DFT results

Ba₃Cl₂O₅Y₂ (I4/mmm, tetragonal) by r²SCAN => net moment 0.0 μB per atom
Ag₇Al₇BeMgTe₁₆ (P2, monoclinic) by HSEsol => net moment 0.0 μB per atom
copper zinc gallium telluride CuZn₂GaTe₄ (Pmn2₁, orthorhombic) by HSE06 => computed least direct gap 1.75 eV
zinc aluminum molybdenum oxide ZnAlMoO₄ (R3m, rhombohedral), (101̄4) surface plane by r²SCAN (remark: may be polar) => surface energy 1.8 J/m²
S₅Sc₄Te (C2/m, monoclinic) by G0W0 with spin-orbit coupling => computed band gap 1.6 eV
lanthanum silver antimonide LaAgSb₂ (P4/nmm, tetragonal), neutral La monovacancy, La-rich growth conditions by r²SCAN => defect formation energy 5.3 eV
MoO₆Si₂ (C2/c, monoclinic) by r2SCAN+U => energy of formation -2.7 eV per atom
Ge₂Si (Imma, orthorhombic) by r²SCAN => bulk modulus 80 GPa
scandium gallium sulfide ScGaS₃ (Cmc2₁, orthorhombic) by r2SCAN+rVV10 => exfoliation energy 16.5 meV/Å²
chromium tantalum telluride CrTa₅Te₄ (Cmmm, orthorhombic) by r2SCAN+rVV10 => shear modulus 35 GPa, Young's modulus 89 GPa
rhenium ruthenium nitride Re₅RuN₂ (Pmm2, orthorhombic) by r²SCAN => net moment 0.0 μB per atom
AsCuSSi (R3m, rhombohedral) by HSE06 => net moment 0.0 μB per atom
H₆Li₂N₂Te (P3̄m1, trigonal) by vdW-DF3-opt2 => density 1.84 g/cm³, energy above competing phases 39 meV/atom
3R-gallium selenide by HSE06 => computed least direct gap 1.83 eV, computed band gap with spin-orbit coupling 1.80 eV [observed: band gap 2.1 eV (Photoluminescence)]
tungsten molybdenum nitride WMo₃N₄ (P6₃mc, hexagonal) by PBEsol => volume 10 Å³ per atom
andalusite-type Al₂GeO₅ by r²SCAN => density 3.79 g/cm³, energy above competing phases 22 meV/atom, cohesive energy 5.90 eV/atom
aluminum vanadium oxide Al₂VO₄ (Imma, orthorhombic), (001) surface plane by r²SCAN => surface energy 1.7 J/m²
Mg₁₀N₂₄OTeW₆Zn₁₀ (P3, trigonal), neutral Zn monovacancy, Zn-rich growth conditions by r²SCAN => defect formation energy 2.6 eV
magnesium nickel oxide Mg₄NiO₆ (C2/m, monoclinic), NSP calculation by HSE06 => volume 10 Å³ per atom
Ac2Si2S7 (Pc) by r²SCAN => shear modulus 19 GPa, Young's modulus 51 GPa
Hf₂N₂Te (Immm, orthorhombic) by r²SCAN => density 8.90 g/cm³, cohesive energy 6.56 eV/atom
strontium silver sulfide Sr₃Ag₉S₈ (R3m, rhombohedral), (0001) surface plane by r²SCAN => adsorption energy of HCOO by r2SCAN 0.18 eV
LiMgNaSbSe₄Tl (R3m, rhombohedral) by r2SCAN+rVV10 => energy of formation -0.9 eV per atom
Li3Ga2N3 (P63mc) by a calculation of effective masses (r2SCAN on HSE06's structure, without spin-orbit coupling) => electron mass in the lightest direction 0.22 mₑ, electron mass in the heaviest direction 0.34 mₑ, density-of-states mass of the electrons 0.25 mₑ, electrons' distance to the next band at their edge 0.62 eV, electrons' least distance to the next band, among the states near their edge 0.43 eV, distance from the electrons' edge to the other spin's 0.00 eV
GaGeSe4 (I-42m), (101) surface by r2SCAN+rVV10 (remark: perhaps lowered by a distortion) => surface energy 0.2 J/m²
BeCaF₄O₄SSr (I4̄m2, tetragonal) by HSE06 => computed least direct gap 8.26 eV
Lu₂Mg₃Pb₃ intermetallic (P6₃/mcm, hexagonal), (101̄2) surface plane by r²SCAN => surface energy 0.7 J/m²
Cs₆Ga₁₂Ge₁₃Sb₅Si₄ (F4̄3m, cubic) by r2SCAN+rVV10 => volume 25 Å³ per atom
MgCdBe2S4 (Pc) by HSE06 => computed least direct gap 4.17 eV
MoO₁₂ReSr₂TcTl (C2/c, monoclinic) by r²SCAN => Young's modulus 58 GPa
Fe2Al3 (C2/m) by r²SCAN => largest atomic moment 2.23 μB, magnetisation 0.00 T, size of the spin polarisation at Fermi level 0.00 %, lead of parallel spins over the best other order -10 meV per magnetic atom
(011̄4)-oriented GeLa₃Te₂ surface (P3̄m1, trigonal) by r²SCAN (remark: on (01−14), next to Ge and La) => barrier to splitting gaseous H2 in r2SCAN 0.19 eV, barrier to splitting adsorbed H2 in r2SCAN 0.33 eV, transition-state energy for splitting H2 in r2SCAN 0.19 eV, energy of H2's fragments side by side in r2SCAN -0.11 eV